## YSc₂In₂N₅ (Imm2)
DFT-PBEsol results
remark: without LO-TO splitting
ω_max(Γ): 594 1/cm

## antiperovskite Mn₄N
DFT-PBE results
remark: doubtful
net spin moment: 0.28 μB/atom
experimental value: saturation moment per atom = 0.24 μB

## LaLuO₃ (P6₃/mmc)
hybrid DFT (HSE06) results
calculated direct gap E_g,dir: 4.895 eV
experimental value: LaLuO3 (Pnma): optical gap = 5.6 eV (at an unstated temperature, on a single crystal)

## Bi₂S₂Te (I4₁md)
PBE0@PBE results
calculated direct gap E_g,dir: 2.672 eV

## Cd₂Sb₂O₇ (Fd3̄m)
DFT-PBEsol results
density ρ: 7.002 g/cm^3
⟨d_NN⟩: 2.051 Å
average Sb-site bond length (6 nearest neighbors): 1.982 Å

## SrRuO3 (Imma), at 5 GPa
r²SCAN+rVV10 results
total density of states (TDOS) at E_F: 0.255 states/eV per atom
spin polarization near E_F: -99.89 %
largest on-site spin moment: 1.434 μ_B
experimental value: SrRuO3 (perovskite, Pnma) at ambient pressure: ordered moment = 1.4 μB (for Ru, neutron diffraction)

## RuMo₂Si₆ (P3̄m1), 3 GPa
DFT (r2SCAN) results
change in cell volume: -1.664 %

## ordered W₀.₇₅Mo₀.₂₅O₃ (P4/mmm), uniaxial strain ∥ [001]: -1%
DFT-PBEsol results
remark: doubtful: the gap is so narrow that the bands may be inverted
electron effective mass m*: 0.21 mₑ

## Ru₆Ir (P3̄m1), 6 GPa
SevenNet-l3i5 (machine-learned potential) results
volume per atom: 13.8 Å³/atom

## β-Si₃N₄ (P6₃/m), -0.5% equibiaxial strain in (0001)
HSE06@PBE results
calculated direct gap E_g,dir: 5.993 eV
experimental value: unstrained Si3N4 (cubic spinel, Fd-3m): band gap = 4.8 eV (powder, soft X-ray absorption and emission spectroscopy)

## ordered W₀.₅Mo₀.₅S₂, free-standing 2D crystal, in the unit cell of WMoSe₄
Stillinger-Weber (force field) results
remark: without LO-TO splitting
ω_max(Γ): 494 1/cm

## SrPd2As2 (P4/nmm), on the lattice of SrAu2As2
DFT-PBEsol results
electronic density of states near the Fermi level (within about 0.2 eV): 0.557 states/eV per atom

## K₂NaNb₃S₉ (P3m1)
DFT-PBE results
volume per atom: 24.0 Å³/atom

## WMo3Te8 (Pmm2)
r²SCAN+rVV10 results
remark: doubtful
electron effective mass m*: 0.51 mₑ

## hcp Nb (P63/mmc)
DFT-PBEsol results
electronic density of states near the Fermi level (within about 0.2 eV): 1.318 states/eV per atom

## CuTaS3 (Amm2)
DFT (LDA) results
volume per atom: 16.8 Å³/atom
experimental value: CuTaS3 (Pnma): volume = 19.80 Å³/atom (diffraction)

## HfZrGeO₆ (P3m1)
DFT-PBEsol results
volume per atom: 10.2 Å³/atom

## TiRuIr₂O₈ (Cmm2)
SevenNet-0 (machine-learned potential) results
formation energy from the elements: -1.39 eV atom⁻¹

## B20 CoSi (P2₁3), ε = +2% along [001], all other strain components zero
DFT-PBE results
energy relative to the unstrained structure: 4.517 meV/atom
tension-positive uniaxial stress: 6.614 GPa

## ordered Ba₀.₅Sr₀.₅ZrO₃ (Fm3̄m)
rigid-ion Morse (force field) results
remark: doubtful
energy relative to the ordered Amm2 structure: 1.758 meV/atom

## BiSbSTe₂, free-standing 2D crystal
DFT-PBE results
average in-plane Young's modulus Y_2D: 54.46 N/m

## CaMnBi₂ (I4̄m2), uniaxial strain ∥ [100]: +3%
PET-OMat-S (machine-learned potential) results
volume per atom: 28.2 Å³/atom
experimental value: unstrained CaMnBi2 (P4/nmm): volume = 28.05 Å³/atom (diffraction)

## ordered Sc₀.₈Al₀.₂N (R3̄m), -2.4% equibiaxial strain in (0001)
PET-MAD-S 1.6 (machine-learned potential) results
volume per atom: 10.2 Å³/atom

## ZrSi5N8 (I-4)
DFT-PBE results
volume per atom: 10.7 Å³/atom

## La₂NiTiS₆ (Fm3̄m)
DFT (r2SCAN) results
electronic density of states near the Fermi level (within about 0.2 eV): 0.312 states/eV per atom

## Zn₄InAlO₇ (P6₃/mmc)
DFT-PBE results
electron effective mass m*: 0.22 mₑ

## CdIn (Pmmn), -4.5% equibiaxial strain in (001)
DFT-PBEsol results
volume per atom: 22.9 Å³/atom

## Ca₃WO₆ (R3̄)
DFT (r2SCAN) results
electron effective mass m*: 1.67 mₑ

## B2 CoGa
SCAN results
volume per atom: 11.4 Å³/atom
experimental value: volume = 11.92 Å³/atom (diffraction)

## C15 ZrV2 (Fd-3m)
DFT-PBE results
Voigt-Reuss-Hill Poisson ratio ν_VRH: 0.469
speed of sound (longitudinal, polycrystalline): 4.839 km s⁻¹
shear sound speed (polycrystalline): 1.163 km s⁻¹
θ_D^el: 155.1 K
experimental value: Debye temperature = 219 K (Laves phase, calorimetric)

## natrite (Na₂CO₃)
DFT-PBE results
remark: doubtful
directionally averaged hole effective mass (harmonic mean): 3.131 mₑ

## Hf₉Mn₄Fe (P6₃/mmc)
DFT-PBE results
length of lattice vector a: 8.382 Å
cell length c: 8.168 Å